Hf$_{2}$SnS$_{5}$Se (#156), -1.5% biaxial strain parallel to (0001)
functional: HSE06+D3
cell volume per atom: 23 Å³/atom

TiVCSi (#164), -0.8% uniaxial strain parallel to [0001]
functional: r2SCAN
cell length a: 3.004 Å
lattice parameter c: 12.25 Å
mass density: 4.819 g/cm3
mean distance to the closest neighbouring atom: 2.188 Å
minimum first-shell distance around V: 2.041 Å
longest V bond length in the first coordination shell: 2.041 Å

intermetallic Mg$_{2}$Ni (#140)
functional: r2SCAN
ΔE relative to P6222: 4.60 meV atom⁻¹

beryllium copper lead selenide BeCu$_{2}$PbSe$_{4}$ (#121)
functional: r2SCAN
density of electronic states g(E) within roughly 0.2 eV on either side of the Fermi level: 0.361 states/eV per atom

Zr3Fe2Rh (P4/mmm)
functional: LDA
magnetic moment: 0.1 μB/atom

CdZn2STe2 (C222), +1% biaxial strain in the (001) plane
functional: HSE06
calculated minimum direct band gap: 0.833 eV
strain energy: 1.297 meV atom⁻¹
average in-plane stress (σ$_{xx}$ + σ$_{yy}$)/2 (tensile > 0): 0.824 GPa

SnSe, sheet, +3% biaxial strain in its plane
functional: r2SCAN
remark: doubtful: it relaxed to a cell whose proportions differ from the given one's by over 8%
CBM depth below vacuum: 3.3 eV

BaFeO$_{2}$H (#123)
functional: WC
calculated band gap: 0.0 eV

intermetallic Pd$_{2}$CuSn (#123)
functional: optB88-vdW
bulk elastic modulus: 140 GPa

cesium potassium oxide CsKO$_{2}$ (#15)
functional: HSE06
enthalpy of formation: -1.0 eV/atom

EuHCl (P4/nmm)
functional: PBEsol+U
max. atomic spin moment m$_{s}$: 6.775 μB

Zn$_{3}$AsCl$_{2}$Br (#6)
functional: r2SCAN
remark: doubtful: it includes the strain energy of another functional's geometry
enthalpy of formation: -0.9 eV/atom

AgCuZnSnSe4 (P1)
functional: HSE06
calculated band gap: 1.0 eV
observed: AgCuZnSnSe4 (alloy, I-4): band gap = 1.12 eV (film)

calcium nickel silicide CaNiSi$_{3}$ (#65)
functional: PET-OMat-S (machine-learned potential)
enthalpy of formation: -0.5 eV/atom

C2N2Se (Pbca), on the lattice of C2N2S
functional: HSE06+D3(BJ)
CBM effective mass: 1.43 m0

intermetallic SrMg$_{2}$Au$_{2}$Pb$_{2}$ (#166)
functional: r2SCAN
cell volume per atom: 25 Å³/atom

cadmium tin magnesium selenide Cd$_{3}$SnMgSe$_{5}$ (#160)
functional: PET-OMat-S (machine-learned potential)
enthalpy of formation: -0.6 eV/atom

C2H12B2N2 (P21/c), at 4 GPa
functional: HSE06+D3
cell length a: 4.259 Å
b: 6.351 Å
lattice parameter c: 9.276 Å
mass density: 1.292 g/cm3
mean distance to the closest neighbouring atom: 1.108 Å
minimum first-shell distance around H: 1.019 Å
observed: C2H12B2N2 (P21/c): a = 4.576, b = 6.811 Å (single crystal, 100 K, single-crystal diffraction, on the paper's own axes)

strontium lanthanum indium oxide SrLaInO$_{4}$ (#107)
functional: PBEsol
enthalpy of formation: -2.6 eV/atom

intermetallic NaHg (#166)
functional: PBEsol
remark: doubtful: it relaxed to a cell whose proportions differ from the given one's by over 8%
cell volume per atom: 25 Å³/atom
observed: NaHg (Cmcm): volume = 25.26 Å³/atom (diffraction)

Co4CuAg (P4/mmm)
functional: r2SCAN
enthalpy of formation: 0.2 eV/atom

Hg6SSe2Te3 (Pmm2)
functional: PET-OMAD-S (machine-learned potential)
Hill shear modulus: 9.97 GPa
E$_{Hill}$: 27.86 GPa
ν$_{H}$: 0.398
longitudinal wave velocity of the polycrystalline aggregate: 2.723 km/s
aggregate shear-wave velocity V$_{S}$: 1.122 km/s
Debye temperature from elastic constants: 120.3 K

indium germanide In$_{2}$Ge (#225)
functional: PBEsol
cell volume per atom: 26 Å³/atom

hexagonal gallium(II) sulfide, -1.5% uniaxial strain parallel to [11$\bar{2}$0]
functional: HSE06+D3
calculated minimum direct band gap: 2.965 eV
directional harmonic mean hole mass ⟨1/m$_{h}$*⟩⁻¹: 0.540 m0
strain energy: 1.836 meV atom⁻¹
uniaxial tensile stress (negative in compression): -1.737 GPa
observed: unstrained GaS (hexagonal layered, P63/mmc): smallest direct gap = 3.1 eV